Computed values

Within r2SCAN, cubic B6O13Zn4 (I-43m) is found to have an elastic stiffness C11 of 316 GPa, an elastic stiffness C12 of 145 GPa and an elastic stiffness C44 of 102 GPa. Experimentally, B6O13Zn4 (I-43m) has a C11 of 312.2 GPa (ultrasonic resonance), a C12 of 137.6 GPa (ultrasonic resonance) and a C44 of 102.3 GPa (ultrasonic resonance). orthorhombic S2SeY2 (Immm) was studied in r²SCAN and r²SCAN+rVV10, where its ε_s equals 13.1. tetragonal Be2SeTe (I-42d) was studied in r2SCAN, where its maximum thickness-shear electromechanical coupling coefficient k² equals 1.6 %, its maximum effective transverse piezoelectric coefficient e_31,f equals 0.27 C/m² and its max. energy harvesting FoM equals 1.0 GPa. Within r²SCAN+SOC, n-type conduction in trigonal Ca5O15Ta4 (P-3m1) is found to have a (PF/τ)_max (300 K, abs(S) ≥ 100 μV/K) of 8.0 ×10¹⁰ W/(m K² s).